Computed values

orthorhombic Cd2TiSe2S2 in Fmm2; HISS; computed lowest direct bandgap 3.098 eV
HP1-SiS2 in P21/c, at 2 GPa; rVV10 (remark: without LO-TO splitting); highest phonon wavenumber at q = 0 (without LO–TO splitting) 575 cm⁻¹ [experiment: SiS2 (bulk chain structure of edge-sharing tetrahedra, Ibam) at ambient pressure: highest zone-centre phonon = 630 cm⁻¹ (Raman)]
monoclinic TiMo2Zr6N3 in C2/m; PBEsol; bulk modulus B_0 161 GPa
tetragonal Cs2RuBr2Cl4 in I4/mmm; LDA (remark: doubtful: it includes the strain energy of another functional's geometry); E_mix (ref. Cs2RuBr6 and Cs2RuCl6, both Fm-3m) 3.781 meV per atom
tetragonal Ga2Se5 in I4/m; PBEsol; V/N 24 A^3/atom
hexagonal Gd2In in P6_3/mmc; SevenNet-l3i5 (machine-learned potential) (remark: without LO-TO splitting); highest phonon wavenumber at q = 0 (without LO–TO splitting) 113 cm⁻¹
tetragonal Mg5PdIn in P4/mmm; HISS; bulk modulus B_0 51 GPa
rhombohedral Y2Cu3Zn in R-3m; r2SCAN; electronic DOS in a window of about ±0.2 eV centered on the Fermi energy 0.655 states/eV per atom; polarization-averaged intraband plasma energy 4.592 eV; free-carrier plasma energy in the ab plane 4.571 eV; bare c-axis plasma frequency ω_p,c 4.633 eV; orientationally averaged ρλ figure of merit 11.36 10⁻¹⁶ Ω m²; resistivity–mean free path product in the basal plane 11.31 10⁻¹⁶ Ω m²
monoclinic PbBiO2F in P2_1/m; HSE06; computed E_g 3.3 eV
rhombohedral Hf2TiCN in R3m; optB86b-vdW (remark: doubtful: it includes the strain energy of another functional's geometry); ΔH_f -1.2 eV per atom
cubic MgInBr3 in Pm-3m; GAM; Γ-point frequency of the computational cell's topmost phonon branch 208.9 cm⁻¹
rhombohedral ordered AlAs0.5Sb0.5 in R-3m; LDA; lowest ω_opt(Γ) (< 0 if imaginary) 97.16 cm⁻¹
orthorhombic TaNbGe in Fmmm, -2% uniaxial strain parallel to [001]; PBEsol (remark: without LO-TO splitting); highest phonon wavenumber at q = 0 (without LO–TO splitting) 316 cm⁻¹
orthorhombic TaIrNi in Imm2; r2SCAN; lowest ω_opt(Γ) (< 0 if imaginary) 122.9 cm⁻¹
cubic Pd2AgAs in Fm-3m; r2SCAN; crystal density 10.36 g/cc; mean nearest-neighbour distance 2.741 Å; unit-cell parameter a 6.331 Å; mean distance d_avg of the 8 nearest atoms from the As site 2.741 Å
tetragonal BaAg2Si2 in I4/mmm, (110) in-plane biaxial strain of +1%; r2SCAN; out-of-plane strain normal to (110) -0.725 %
orthorhombic Ca2PdNiZn in Imm2, at a pressure of 10 GPa; vdW-DF-cx; electronic DOS in a window of about ±0.2 eV centered on the Fermi energy 0.444 states/eV per atom
Ba3Al2MoO9 in P-3m1; PET-MAD-S 1.6+D3(BJ) (machine-learned potential); V/N 12 A^3/atom
rhombohedral ordered Mg0.75Zn0.25S0.25Te0.75 in R3m; PBEsol; single-crystal elastic constant C13 28.48 GPa; single-crystal elastic constant C33 68.84 GPa; single-crystal elastic constant C44 13.34 GPa; Voigt-Reuss-Hill Poisson ratio ν_VRH 0.346; longitudinal acoustic velocity (polycrystalline average) 4.001 km s⁻¹; aggregate shear-wave velocity V_S 1.940 km s⁻¹
tetragonal PbSiS4 in I-4; PBEsol (remark: doubtful); average ε_∞ 8.368; c-axis phonon thermal conductivity κ_ph at T = 300 K 2.785 W/m-K; isotropically averaged refractive index n(λ → ∞) 2.893
cubic PdCu4Sb in F-43m, at a pressure of 4 GPa; r2SCAN; V/N 13 A^3/atom
RbKAu2Se2 in P-3m1; optPBE-vdW (remark: without LO-TO splitting); highest phonon wavenumber at q = 0 (without LO–TO splitting) 130 cm⁻¹
LaWN3 in Pmc21; rev-vdW-DF2; electron effective mass 0.34 mₑ
TiW6Ga in Amm2; PBEsol; bulk modulus B_0 259 GPa